Simulation summary

Q: What does PET-MAD-S 1.6 (machine-learned potential) give for Sn2PbSi5 (No. 111) ([001] axis strained uniaxially by -0.75%)?
A: The atomic volume is 26.0 Å^3/atom.

Q: What does r2SCAN+D3(BJ) give for CaYC4 (No. 65)?
A: The electronic density of states near the Fermi level (within about 0.2 eV) is 0.146 states/eV per atom.

Task: estimate the r2SCAN+D3(BJ) result for ZrTe (No. 129).
Answer: unit cell dimension a 3.776 Å, unit-cell parameter c 7.043 Å, density 7.237 g/cc, average nearest-neighbor distance 2.937 Å, shortest bond length from Zr to its first coordination sphere 2.937 Å and longest Zr–X distance (X = first-shell neighbor) 3.228 Å

Q: What does DFT (r2SCAN) give for Ti4Cr (No. 87) ((001) biaxial strain, ε = -1.5%) (remark: without LO-TO splitting)?
A: The ω_max(Γ) is 281 1/cm.

Task: estimate the DFT (r2SCAN) result for MgV2O6 (No. 12) ((001) biaxial strain, ε = +1.6%) (remark: doubtful: this method may have relaxed the cell to another structure than the given one).
Answer: unit cell dimension a 9.913 Å, unit cell dimension b 3.499 Å, unit-cell parameter c 6.931 Å, density 3.108 g/cc, average nearest-neighbor distance 1.734 Å and shortest bond length from O to its first coordination sphere 1.628 Å
When MgV2O6 (C2/m) is measured, a = 9.28, b = 3.501, c = 6.731 Å (powder, X-ray diffraction, on the paper's own axes).

Task: estimate the DFT-LDA result for GdNi2B2C (No. 139).
Answer: net spin moment 1.16 Bohr magnetons per atom
Experimentally, GdNi2B2C (I4/mmm) has a saturation moment per atom of 1.2 μB (single crystal, in a saturating field, 1.5 K, extraction magnetometry).

Q: What does DFT (PBEsol) give for Cd5ZnSeS3Te2 (No. 8) ((010) biaxial strain, ε = -1%) (remark: without LO-TO splitting)?
A: The ω_max(Γ) is 298 1/cm.

Q: What does DFT (r2SCAN) give for Sn2Nb2O7 (C2/m)?
A: The Nb–neighbour distance averaged over the 4 closest atoms is 1.886 Å.

Task: estimate the r2SCAN+D3(BJ)-ATM+SOC result for Rb2SCl4IBr (No. 107).
Answer: formation energy -1.18 eV atom⁻¹

Task: estimate the hybrid DFT (HSE06) result for chalcopyrite CuGaSe2 (I-42d) (at 2 GPa).
Answer: calculated bandgap 1.47 eV
Experimentally, CuGaSe2 (chalcopyrite, I-42d) at ambient pressure has a band gap of 1.7 eV (direct).

Task: estimate the DFT (r2SCAN) result for NbVRh4Sn2 (No. 65) (remark: not the ground state).
Answer: net spin moment 0.28 Bohr magnetons per atom

Q: What does AM05 give for CuInSb (No. 129) (fixed AuInSb cell)?
A: The electronic density of states near the Fermi level (within about 0.2 eV) is 0.488 states/eV per atom.

Q: What does optB88-vdW give for MgNb2O5 (No. 63) (fixed MgTi2O5 cell)?
A: The electronic density of states near the Fermi level (within about 0.4 eV) is 0.327 states/eV per atom.

Q: What does rMS-RPBEl give for BeCdSeTe (Pmm2) (+1.5% uniaxial strain along [001], other dimensions held)?
A: The calculated bandgap is 1.20 eV.

Task: estimate the DFT (PBEsol) result for InGa6P7 (No. 44) ((001) biaxial strain, ε = +0.8%).
Answer: atomic volume 21.0 Å^3/atom

Q: What does DFT (PBEsol) give for NbCu3 (No. 123)?
A: The bulk modulus B_0 is 170 GPa.

Task: estimate the hybrid DFT (HSE06) result for MnCo2Pb3 (No. 65) (fixed MnCo2Sn3 cell) (remark: doubtful: it relaxed to a cell whose proportions differ from the given one's by over 8%).
Answer: lowest optical-branch frequency at the BZ center (negative for an imaginary mode) 58.82 1/cm

Q: What does DFT (PBEsol) give for ordered CdSe0.5S0.5 (No. 115) (m/n superlattice, m = 4, n = 4)?
A: The κ_lat ⊥ c at 300 K is 6.302 W m⁻¹ K⁻¹.

Q: What does PET-OMat-S (machine-learned potential) give for B5N2P2Sb (R3m)?
A: The formation energy is 0.14 eV atom⁻¹.

Q: What does DFT (r2SCAN) give for TeO3 (R-3c) (at 2 GPa)?
A: The elastic stiffness c44 is 191.2 GPa, the Poisson's ratio (Voigt–Reuss–Hill average) is 0.134, the longitudinal sound velocity v_l (polycrystalline) is 6.624 km/s, the S-wave velocity of the polycrystalline material is 4.308 km/s and the Debye temperature derived from elastic moduli is 627.2 K.

Q: What does DFT (PBEsol) give for BaGa2As2O7 (R32) (remark: doubtful)?
A: The hole effective mass (harmonic mean over directions) is 1.781 m0.

Task: estimate the MEAM (force field) result for CsCl-type PdCu ((111) biaxial strain, ε = -0.5%).
Answer: atomic volume 12.6 Å^3/atom
When unstrained PdCu (Pm-3m) is measured, the volume is 13.34 Å³/atom (diffraction).

Q: What does r2SCAN+D3(BJ) give for MgBiSbF12 (P1) (+3% biaxial strain in the (001) plane)?
A: The lowest optical-branch frequency at the BZ center (negative for an imaginary mode) is 70.04 1/cm.

Q: What does r2SCAN+D4 give for Fr2KBiH2F4 (No. 139) (remark: without LO-TO splitting)?
A: The ω_max(Γ) is 1276 1/cm.